Calculations on HfZrO4 (space group Cmmm) with hybrid DFT (HSE06) yield a calculated band gap of 5.22 eV.
With DFT (LDA), we obtain for GaAl4P5 (space group Imm2) a calculated band gap of 1.45 eV.
Calculations on MnRh (space group Pm-3m) with DFT-PBEsol yield a calculated band gap of 0.00 eV.
Calculations on TaNb2VO10 (space group Pm) (at 12 GPa) with hybrid DFT (HSE06) yield a calculated band gap of 3.11 eV.
Calculations on Ba3ZrPb2O9 (space group P-3m1) (on the lattice of Ba3ZrTi2O9) with DFT (r2SCAN) yield a calculated band gap of 2.62 eV.
Calculations on WMoSe3Te (space group P3m1) (+0.8% biaxial strain parallel to (0001)) with HSE06@PBE yield a calculated band gap of 1.16 eV.
With PW91, we obtain for WMoS3Te (space group P3m1) (-3% biaxial strain in the (0001) plane) a calculated band gap of 0.60 eV.
Calculations on Co3Pd2Ge2Si3 (space group Cmmm) (on the lattice of Ru3Pd2Ge2Si3) with DFT-PBEsol yield a calculated band gap of 0.00 eV.
Calculations on MoSeTe (space group P-6m2) with DFT (r2SCAN) yield a calculated band gap of 0.67 eV.
With hybrid DFT (HSE06), we obtain for SrCu2As2 (space group P-3m1) a calculated band gap of 0.00 eV. Experiment gives SrCu2As2 (I4/mmm) a band gap of 0 eV (a metal, no gap).
With WC, we obtain for VWN2 (space group P-6m2) a calculated band gap of 0.00 eV.
With GW (G0W0 from PBE), we obtain for W3MoSe6Te2 (space group Pmm2) ([010], [001] shear strain component = +5.4%) (remark: doubtful: the step to a band edge, which was taken from another method's bands, may not hold here) a calculated band gap of 1.06 eV.
With PBE0@PBE, we obtain for ZrSnS4 (space group P3m1) a calculated band gap of 2.53 eV.
With DFT-PBE, we obtain for Cu5FBr4 (space group I4/mmm) a calculated band gap of 0.00 eV.
With GW (G0W0 from PBE), we obtain for SrTiO3 (STO) (space group Amm2) a calculated band gap of 3.57 eV. As measured, SrTiO3 (perovskite) has a band gap of 3.2 eV (approximate value).
Calculations on hexagonal sodium phosphide (space group P63/mmc) with DFT-PBEsol yield a calculated band gap of 0.48 eV.
With DFT (r2SCAN), we obtain for Re3Fe3Pt2 (space group Amm2) (uniaxial strain ∥ [001]: -4.5%) a calculated band gap of 0.00 eV.
Calculations on AuCuSn2 (space group P3m1) (+2% uniaxial strain along [0001], other dimensions held) with DFT (LDA) yield a calculated band gap of 0.00 eV.
With mBJ, we obtain for ordered Mg0.6Zn0.4S (space group Immm) a calculated band gap of 2.68 eV.
With HSE06@PBE, we obtain for ordered Hf0.75Zr0.25O2 (space group P-4m2) a calculated band gap of 6.41 eV.
With HSE06@PBE, we obtain for TlCl (thallium(I) chloride) (space group Cmcm) (+1% biaxial strain parallel to (100)) a calculated band gap of 2.93 eV. As measured, unstrained TlCl (Pm-3m) has a band gap of 3.22 eV (indirect).
With PBEsol0, we obtain for K5CuSb2 (space group R-3m) (-2.4% biaxial strain parallel to (0001)) a calculated band gap of 2.31 eV.
With DFT (LDA), we obtain for GaBAsP (space group R3m) a calculated band gap of 0.68 eV.
Calculations on ordered W0.75Mo0.25S2 (space group Pmm2) (-1.5% biaxial strain parallel to (010)) with GLLB-SC yield a calculated band gap of 1.31 eV. In the lab, W0.75Mo0.25S2 (alloy, P63/mmc) shows a band gap of 2.27 eV (1 layer, 300 K, scanning tunnelling spectroscopy).